DFT results

PET-OMAD-S (machine-learned potential) predicts that SrLaAgIn in F-43m has a mean atomic volume of 29.1 Å³ per atom. HSEsol gives orthorhombic Co3Ge4La2Mn in #21 (remark: doubtful) a mean atomic volume of 18.4 Å³ per atom. SevenNet-l3i5 (machine-learned potential) predicts that tetragonal GeNiPd in #129 (+0.5% uniaxial strain along [001]) has a mean atomic volume of 13.9 Å³ per atom. OFR2 gives trigonal Hf2N2S in #164 (at 2 GPa) a mean atomic volume of 13.8 Å³ per atom. revTPSS predicts that LiAgZn2 in Fm-3m has a mean atomic volume of 14.2 Å³ per atom. PET-OMAD-S (machine-learned potential) predicts that In2Al2PAs3 in P-4m2 has a mean atomic volume of 24.8 Å³ per atom. LDA gives tetragonal Al2As2GaSb in #119 (at 1.5 GPa) a mean atomic volume of 23.7 Å³ per atom. r2SCAN gives monoclinic LuS2 in #12 a mean atomic volume of 21.6 Å³ per atom. vdW-DF3-opt1 gives triclinic ClF3Pt2Se2 in #1 a mean atomic volume of 17.7 Å³ per atom. PET-MAD-S 1.6 (machine-learned potential) predicts that monoclinic AsGa2Mg4N8P in #6 has a mean atomic volume of 11.4 Å³ per atom. PET-OMAD-S (machine-learned potential) predicts that trigonal As2Ga6N3P in #157 has a mean atomic volume of 16.2 Å³ per atom. WC gives rhombohedral AlBP2 in #160 (at 8 GPa) a mean atomic volume of 14.9 Å³ per atom. PBEsol predicts that orthorhombic O3Sr2Zn in #62 (-1% biaxial strain in the (100) plane) has a mean atomic volume of 14.2 Å³ per atom. SevenNet-l3i5+D3(BJ) (machine-learned potential) gives tetragonal Cs2H4Mg in #139 (-1.6% uniaxial strain along [100]) a mean atomic volume of 18.9 Å³ per atom. Experiment gives unstrained Cs2H4Mg (Pnma) a volume of 23.59 Å³/atom (diffraction). PET-MAD-S 1.6+D3(BJ) (machine-learned potential) gives orthorhombic barium thioaluminate in #66 a mean atomic volume of 25.3 Å³ per atom. r2SCAN predicts that orthorhombic CGe3Hf2Pb2 in #25 has a mean atomic volume of 26.0 Å³ per atom.